Computed values

PW91 run on LiNbO₃ in C2/m (remark: doubtful: it includes the strain energy of another functional's geometry) finished: energy relative to the R3c structure = 41.96 meV/atom
r²SCAN run on In₂N₅Sc₂Y in Cmcm finished: electron effective mass = 0.32 m_e
GGA-PBEsol run on MnO₄V in Cmmm finished: magnetic moment = 0.5 μB/atom
HSE06@PBE run on Cd₂HfO₆Pb in I4/m finished: calculated band gap = 2.0 eV
r²SCAN run on AlAsGaSb in I2₁2₁2₁ finished: hole mass (harmonic mean over directions) = 0.221 m_e, shear modulus (Hill average) = 38.83 GPa, Young's modulus (Hill average) = 96.71 GPa, Poisson's ratio (Hill average) = 0.245, Vickers hardness (empirical estimate) = 5.863 GPa
GGA-PBE run on B₄La₂Pt₃Ru₃ in P6/mmm (remark: doubtful: it includes the strain energy of another functional's geometry) finished: formation energy = -0.5 eV/atom
SCAN run on P5Br2 in R-3m (remark: doubtful: it includes the strain energy of another functional's geometry) finished: formation energy = 0.2 eV/atom
rigid-ion Morse (force field) run on OZn in F-43m, -1.5% biaxial strain in the (111) plane finished: energy relative to the unstrained cell = 4.297 meV/atom, mean in-plane stress, positive in tension = -3.989 GPa
GGA-PBE run on Cl₄CuFe in Cmmm finished: formation energy = -0.7 eV/atom
GGA-PBEsol run on O₅Ta₂ in Cmmm, +2.4% biaxial strain in the (010) plane, other dimensions held (remark: doubtful) finished: electron effective mass = 0.40 m_e
GGA-PBE run on CrMnO₄ in Cmmm, +2.4% uniaxial strain along [001] finished: volume = 10 Å³/atom [lab value: unstrained CrMnO4 (Cmcm): volume 12.84 Å³/atom (298 K, diffraction)]
rSCAN run on Ag₃Pd₃Sn₂ in Pmm2 finished: volume = 17 Å³/atom
SevenNet-l3i5 (machine-learned potential) run on BiGa₂InO₆ in P-3m1 (remark: without LO-TO splitting) finished: highest zone-center phonon = 624 cm-1
GGA-PBE run on Br₂Li₄Se₂Sr in P4/mmm finished: calculated band gap = 2.7 eV
r2SCAN+rVV10 run on S₃SeV₂, two-dimensional crystal (remark: doubtful) finished: ionization potential = 6.0 eV
WC run on TaNbC2 in R-3m finished: density of states within about 0.2 eV of the Fermi level = 0.345 states/eV per atom, mean Fermi velocity = 7.349 10⁵ m/s